Calculated properties

r²SCAN gives SrZn2SnGe (I4mm) (in the SrZn2GaGe lattice) an out-of-plane (c-axis) ρλ product of 31.84 10⁻¹⁶ Ω m².
HSE06 gives BAl3N2P2 (P3m1) a V/N of 14 Å^3/atom.
vdW-DF3-opt1 gives ScNbO4 (F-43m) (remark: doubtful) a reciprocal of the direction-averaged inverse hole effective mass of 1.816 m_e.
PBEsol predicts that InGa4P5 (R3m) has an E_form of -0.3 eV atom⁻¹.
PBEsol+SOC predicts that ZrPtAg (I4mm) (in the TiPtAg lattice) has an average DOS within approximately ±0.2 eV of the Fermi level of 0.405 states/eV per atom.
SOGGA gives Sr2CaTe3 (P-3m1) a lowest optical-branch frequency at the BZ center (negative for an imaginary mode) of 67.32 cm⁻¹, a one-third of the trace of the high-frequency dielectric tensor of 6.612, an orientationally averaged refractive index in the long-wavelength limit of 2.571 and a signed birefringence (nε − nω) of 0.003.
HSE06 predicts that Co3PtN (Pm-3m) (-1% biaxial strain parallel to (001)) has a V/N of 11 Å^3/atom.
HSE06 gives TiMo3Si2C6 (P3m1) (uniaxially strained by -0.75% along [0001]) a V/N of 12 Å^3/atom.
PET-OMat-S (machine-learned potential) gives VFeBi (P63/mmc) a lowest optical-branch frequency at the BZ center (negative for an imaginary mode) of -41.15 cm⁻¹.
EAM (force field) predicts that TaW3Mo4 (Pmmm) (+0.75% biaxial strain parallel to (100)) has a strain energy of 2.662 meV atom⁻¹ and an average in-plane stress (tensile positive) of 3.517 GPa.
r²SCAN gives orthorhombic Cd2SnO4 (+1.2% biaxial strain parallel to (100)) (remark: without LO-TO splitting) a maximum zone-center phonon frequency (no LO-TO splitting) of 608 cm⁻¹.
PBEsol gives Hf2Nb4CN5 (P3m1) an average DOS within approximately ±0.4 eV of the Fermi level of 0.376 states/eV per atom, a VRH shear modulus G of 160.9 GPa, a Hill Young's modulus EH of 410.7 GPa, a stiffness matrix element C11 of 503.8 GPa, a stiffness matrix element C12 of 179.3 GPa and a stiffness matrix element C13 of 232.0 GPa.
HSE06 gives Ti2Ru3IrAl2 (P4/mmm) an E_form of -1.1 eV atom⁻¹.
PET-OMat-S (machine-learned potential) predicts that Ga4As2BiP (I-4) (+0.8% biaxial strain parallel to (110)) has a strain energy of 1.283 meV atom⁻¹ and an average in-plane stress (tensile positive) of 0.977 GPa.
TPSS predicts that CaRhN (P42/mmc) has a calculated bandgap energy of 0.0 eV.
r²SCAN gives PbSc2SnO6 (R3) a reciprocal of the direction-averaged inverse hole effective mass of 2.674 m_e, a VRH shear modulus G of 62.71 GPa, a Hill Young's modulus EH of 165.2 GPa, a stiffness matrix element C11 of 266.2 GPa and a stiffness matrix element C12 of 131.1 GPa.
r²SCAN+SOC predicts that Lu4SnN2S (P-6m2) has a calculated bandgap energy of 0.0 eV.
r²SCAN-L predicts that SrHfO3 (Cmcm) (+1.5% biaxial strain parallel to (001)) has a strain energy of 4.959 meV atom⁻¹ and an average in-plane stress (tensile positive) of 4.346 GPa.
M06-SX predicts that NaSr2LaSe4 (P2/m) (-0.5% biaxial strain parallel to (001)) has a calculated smallest valence-to-conduction band gap at the same k-point of 2.465 eV.
r²SCAN+D3(BJ) predicts that Tl4O4ClFI2 (Fmm2) has an avg. distance from F to its 2 NNs of 2.278 Å.
PBEsol gives Ga6AlSb7 (R3m) a K0 of 52 GPa.
r²SCAN predicts that chalcopyrite CuBS2 has a unit-cell parameter a of 4.987 Å, a unit-cell edge length c of 9.043 Å, a crystallographic density Dx of 4.089 g/cc, an avg. NN distance rNN of 2.027 Å and an avg. distance from Cu to its 4 NNs of 2.262 Å. When CuBS2 (I-42d) is measured, a = 5.044, c = 8.947 Å (powder X-ray diffraction).
HSE06 predicts that InGa2AlSb4 (I-4) has a V/N of 30 Å^3/atom.
PBEsol predicts that SrMo2Si2C (P4/mmm) has an average DOS within approximately ±0.4 eV of the Fermi level of 0.465 states/eV per atom.
PBEsol predicts that RhAg4 (I4/m) (+1.2% uniaxial strain along [001]) has an average DOS within approximately ±0.2 eV of the Fermi level of 0.481 states/eV per atom, a strain energy of 0.560 meV atom⁻¹ and a uniaxial stress (tension positive) of 0.977 GPa.
r²SCAN+D3(BJ) gives Si2STeSe2 (Cm) a unit-cell parameter a of 11.56 Å, a lattice parameter b of 5.859 Å, a unit-cell edge length c of 6.012 Å, a crystallographic density Dx of 3.501 g/cc, an avg. NN distance rNN of 2.251 Å and a lattice parameter β (conventional cell) of 119.4 degrees.
r²SCAN predicts that AuSbAs (P3m1) has an average DOS within approximately ±0.2 eV of the Fermi level of 0.407 states/eV per atom and an avg. Fermi velocity vF of 10.41 10⁵ m/s.
optB86b-vdW predicts that ScInS3 (P21/m) (uniaxially strained by -0.75% along [010]) has a calculated bandgap energy of 1.7 eV.
PET-OMAD-S (machine-learned potential) predicts that MgAgAs-type TiPtGe has a V/N of 17 Å^3/atom.
HSE06 gives Sn5GeSi3C (Cm) (-3% biaxial strain parallel to (001)) an average DOS within approximately ±0.2 eV of the Fermi level of 0.040 states/eV per atom, a strain energy of 18.57 meV atom⁻¹ and an average in-plane stress (tensile positive) of -4.144 GPa.
r²SCAN predicts that GeSi2C2Sn (P3m1) has a unit-cell parameter a of 3.503 Å, a unit-cell edge length c of 8.790 Å, a crystallographic density Dx of 4.827 g/cc and an avg. NN distance rNN of 2.060 Å.
r²SCAN predicts that RbCaAs (P4/nmm) has a calculated bandgap energy of 1.8 eV.